Calculated properties

## KLaSn$_{2}$O$_{6}$ (P4/mmm)
DFT-PBEsol results
cell parameter a: 4.050 Å
c: 8.185 Å
density: 6.326 g/cm^3
avg. NN distance r$_{NN}$: 2.187 Å
distance from tin to the closest atom in its first coordination shell: 2.015 Å
d$_{max}$ from Sn to its first coordination shell: 2.078 Å

## α-quartz SiO$_{2}$, +2% isotropic strain within the (0001) plane
DFT-PBE results
cell parameter a: 5.130 Å
c: 5.495 Å
density: 2.390 g/cm^3
avg. NN distance r$_{NN}$: 1.627 Å
distance from silicon to the closest atom in its first coordination shell: 1.627 Å
d$_{max}$ from Si to its first coordination shell: 1.628 Å
measured: unstrained SiO2 (alpha-quartz, P3121): a = 4.913, c = 5.405 Å (powder XRD); unstrained SiO2 (quartz, P3121): density 2.7 g/cm³ (specific gravity)

## InGaAl2N4 (P3m1), +2% biaxial strain in the (11-20) plane
DFT-PBEsol results
cell parameter a: 3.261 Å
c: 21.55 Å
density: 5.010 g/cm^3
avg. NN distance r$_{NN}$: 1.948 Å
distance from indium to the closest atom in its first coordination shell: 2.085 Å
d$_{max}$ from In to its first coordination shell: 2.210 Å

## TiTa$_{4}$VC$_{4}$ (C2/m)
DFT-PBEsol results
cell parameter a: 14.59 Å
unit cell dimension b: 3.083 Å
c: 5.341 Å
density: 12.12 g/cm^3
avg. NN distance r$_{NN}$: 2.138 Å
conventional unit-cell parameter β: 97.00 deg

## PdAu (R$\bar{3}$m)
DFT-PBEsol results
cell parameter a: 2.830 Å
c: 13.77 Å
density: 15.82 g/cm^3
avg. NN distance r$_{NN}$: 2.818 Å
distance from gold to the closest atom in its first coordination shell: 2.818 Å
d$_{max}$ from Au to its first coordination shell: 2.830 Å

## In3Ag5O4 (C2/m), at 12 GPa
DFT-PBEsol results
cell parameter a: 9.630 Å
unit cell dimension b: 6.049 Å
c: 7.412 Å
density: 8.143 g/cm^3
avg. NN distance r$_{NN}$: 2.203 Å
distance from oxygen to the closest atom in its first coordination shell: 2.063 Å

## Au$_{2}$PbSnO$_{4}$ (P$\bar{3}$m1), P = 5 GPa
DFT-PBE results
cell parameter a: 3.493 Å
c: 12.59 Å
density: 9.787 g/cm^3
avg. NN distance r$_{NN}$: 2.086 Å
distance from gold to the closest atom in its first coordination shell: 1.987 Å
d$_{max}$ from Au to its first coordination shell: 2.060 Å

## Li$_{2}$HfMoO$_{6}$ (R3), ε_[0001] = -1%, uniaxial
DFT-PBEsol results
cell parameter a: 5.163 Å
c: 13.63 Å
density: 6.087 g/cm^3
avg. NN distance r$_{NN}$: 1.940 Å
distance from oxygen to the closest atom in its first coordination shell: 1.843 Å
d$_{max}$ from O to its first coordination shell: 2.172 Å

## MgSbSe$_{3}$ (R$\bar{3}$)
PBE+D3(BJ) results
cell parameter a: 6.645 Å
c: 20.21 Å
density: 4.937 g/cm^3
avg. NN distance r$_{NN}$: 2.563 Å

## RuNi (R-3m), -1% biaxial strain in the (0001) plane
DFT-PBE results
cell parameter a: 2.594 Å
c: 12.69 Å
density: 10.77 g/cm^3
avg. NN distance r$_{NN}$: 2.592 Å
distance from ruthenium to the closest atom in its first coordination shell: 2.592 Å
d$_{max}$ from Ru to its first coordination shell: 2.594 Å

## CuAu-ordered Ga$_{2}$PAs, -0.8% isotropic strain within the (001) plane
DFT-PBE results
cell parameter a: 3.944 Å
c: 5.664 Å
density: 4.623 g/cm^3
avg. NN distance r$_{NN}$: 2.413 Å
distance from gallium to the closest atom in its first coordination shell: 2.398 Å
d$_{max}$ from Ga to its first coordination shell: 2.459 Å

## NbMoCN (P3m1)
DFT (r2SCAN) results
cell parameter a: 2.955 Å
c: 5.537 Å
density: 8.521 g/cm^3
avg. NN distance r$_{NN}$: 2.174 Å
distance from carbon to the closest atom in its first coordination shell: 2.150 Å
d$_{max}$ from C to its first coordination shell: 2.219 Å

## Li$_{7}$VAs$_{4}$ (C2/c)
DFT (r2SCAN) results
cell parameter a: 13.29 Å
unit cell dimension b: 6.025 Å
c: 11.93 Å
density: 3.108 g/cm^3
avg. NN distance r$_{NN}$: 2.483 Å
conventional unit-cell parameter β: 116.7 deg

## WTiSi$_{2}$ (Pmc2$_{1}$), +1% isotropic strain within the (001) plane
DFT-PBEsol results
cell parameter a: 3.963 Å
unit cell dimension b: 4.864 Å
c: 5.934 Å
density: 8.357 g/cm^3
avg. NN distance r$_{NN}$: 2.506 Å
distance from titanium to the closest atom in its first coordination shell: 2.520 Å

## PbSnBr2I2 (Pm), +0.8% biaxial strain in the (001) plane
rev-vdW-DF2 results
cell parameter a: 7.752 Å
unit cell dimension b: 4.483 Å
c: 33.27 Å
density: 5.311 g/cm^3
avg. NN distance r$_{NN}$: 3.097 Å
distance from tin to the closest atom in its first coordination shell: 2.964 Å

## La$_{2}$Fe$_{9}$Co$_{3}$P$_{7}$ (P$\bar{6}$)
DFT-PBE results
cell parameter a: 9.083 Å
c: 3.672 Å